First-principles data

With MACE-MPA-0 (machine-learned potential), we obtain for InGa4AlSb6 (space group P3m1) (-4.5% uniaxial strain along [11-20], other dimensions held) a minimum optical phonon frequency ω_min at the Γ point (imaginary modes negative) of 25.74 cm-1.
Calculations on tetragonal HfTa3Ga4Sb4 (space group I4mm, No. 107) with OFR2 yield a density of electronic states g(E) within roughly 0.4 eV on either side of the Fermi level of 0.516 states/eV per atom.
With r²SCANh, we obtain for scheelite-type ScVO4 ((001) biaxial strain, ε∥ = +1.5%, ε⊥ = 0) a theoretical electronic band gap of 3.7 eV. In experiments on unstrained ScVO4 (I41/amd), the optical gap is 3.49 eV (77 K, lowest band of the luminescence excitation spectrum).
With DFT (PBEsol), we obtain for orthorhombic ordered AlP0.2As0.2Sb0.6 (space group Imm2, No. 44) (at 2 GPa) (remark: without LO-TO splitting) an ω_max(Γ) of 396 cm-1.
With MACE-MPA-0+D3(BJ) (machine-learned potential), we obtain for tetragonal KNa4CuO2Se (space group P4/mmm, No. 123) a GH of 14.15 GPa, an E_VRH of 36.62 GPa, an elastic constant C11 of 60.93 GPa, an elastic constant C12 of 15.55 GPa, an elastic constant C13 of 10.32 GPa and an elastic constant C33 of 72.72 GPa.
With SevenNet-0 (machine-learned potential), we obtain for tetragonal LaNbO4 (space group P4/nbm, No. 125) a minimum optical phonon frequency ω_min at the Γ point (imaginary modes negative) of 39.76 cm-1.
With rev-vdW-DF2, we obtain for hexagonal Ta2RuAl3 (space group P63/mmc, No. 194) (remark: doubtful: it includes the strain energy of another functional's geometry) an E_f of -0.4 eV per atom.
Calculations on rhombohedral InAl4N2P3 (space group R3m, No. 160) with DFT (PBEsol) yield an E_f of -0.5 eV per atom.
Calculations on Na2InGaS4 (space group I-4) with DFT (PBEsol) yield a hole eff. mass (directional harmonic avg.) of 0.636 m0, a GH of 10.52 GPa, an E_VRH of 28.44 GPa, an elastic constant C11 of 67.41 GPa and an elastic constant C12 of 28.52 GPa.
Calculations on rhombohedral CaCu4Bi2 (space group R-3m, No. 166) with SOGGA yield an E_f of -0.1 eV per atom.
Calculations on tetragonal ordered In0.5Ga0.5As0.5Sb0.5 (space group P-4m2, No. 115) with hybrid DFT (HSE06) yield a theoretical electronic band gap of 0.2 eV.
With DFT (PBEsol), we obtain for MgZnCd2Te4 (space group Pm) (remark: doubtful: the k-mesh, or the interpolation on it, may be too coarse) a total (electronic + ionic) dielectric constant of 11.
With QSGW, we obtain for Te (space group P3121) (+1% uniaxial strain along [0001], other dimensions held) a theoretical electronic band gap of 1.1 eV. When unstrained Te (P3121) is measured, the band gap is 0.33 eV (298 K).
Calculations on hexagonal Cd2MnS3 (space group P63mc, No. 186) with PET-OMat-S (machine-learned potential) (remark: not the ground state) yield a GH of 16.01 GPa, an E_VRH of 43.74 GPa, an elastic constant C11 of 76.39 GPa, an elastic constant C12 of 46.14 GPa, an elastic constant C13 of 39.37 GPa and an elastic constant C33 of 88.23 GPa.
With DFT (PBEsol), we obtain for monoclinic HfMoTi2Si4 (space group Pm, No. 6) a mean atomic volume of 15 A^3/atom.
Calculations on monoclinic KRbSrZn2Se4 (space group Cm, No. 8) with r²SCAN+D4 yield a relative permittivity εr (electronic contribution, averaged over directions) of 4.447 and a long-wavelength index of refraction (isotropic average) of 2.109.